Simulation summary

Measurements on unstrained AlN (P63mc) find a volume of 10.43 Å³/atom (diffraction). At the mBEEF level, cubic aluminium nitride (F4̄3m) (under biaxial strain of +1.5% in the (001) plane) shows a volume of 10.5 Å³/atom.
At the PBEsol level, orthorhombic IrNbZr₂ (Ama2) (same cell size and shape as Ta₂NbIr) shows a resistivity at 300 K of 37.0 μΩ cm.
At the HSE06 level, hexagonal PbCdSSe (P6̄m2) shows a computed band gap of 1.09 eV.
In the lab, unstrained SrHfO3 (cubic perovskite, Pm-3m) shows a band gap of 6.1 eV. According to HSE06, orthorhombic SrHfO₃ (strontium hafnium oxide) (Cmcm) (under biaxial strain of +3% in the (001) plane) has a computed band gap of 4.53 eV.
According to WC, tetragonal Ir₆WTa (P4/mmm) (remark: doubtful: it includes the strain energy of another functional's geometry) has a formation energy of -0.49 eV/atom.
According to evGW0@r2SCAN, monoclinic HgAg₂GeS₃Te (Cm) (under biaxial strain of +3% in the (001) plane, other dimensions fixed) (remark: doubtful) has a computed band gap of 0.58 eV.
According to PBEsol, CsAuCdSe2 (Cmme) (-1.5% biaxial strain in the (001) plane) has a lowest optical phonon at the zone centre (negative if imaginary) of 34.06 cm⁻¹, a mean electronic relative permittivity of 6.136 and a long-wavelength refractive index (mean over directions) of 2.477.
At the HSE06 level, monoclinic BiCo₂K₃O₆ (C2/m) (remark: not the ground state) shows a density of 5.484 g/cm³, a mean distance to the nearest neighbour of 2.269 Å, a lattice constant a of 5.588 Å, a lattice constant b of 9.695 Å, a lattice constant c of 6.314 Å and a β of the conventional cell of 107.0 °.
According to MACE-MPA-0 (machine-learned potential), cubic NbBaO₃ has a formation energy of -2.91 eV/atom.
At the HSE06 level, orthorhombic Al₂InNP₂ (Imm2) shows an electron effective mass of 0.19 m_e.
According to r2SCAN+D3(BJ), Mg2WCu3 (P4/mmm) (on the lattice of Mg2WRh3) has a density of states within about 0.2 eV of the Fermi level of 0.402 states/eV per atom.
Experimentally, HgTe (zinc blende, F-43m) has a highest zone-centre phonon of 116 cm⁻¹ (film, 1.5 K, resonant Raman scattering). According to BEEF-vdW, cubic HgTe (mercury(II) telluride) (F4̄3m) (under biaxial strain of -4.5% in the (001) plane) (remark: without LO-TO splitting) has a highest zone-center phonon of 104 cm-1.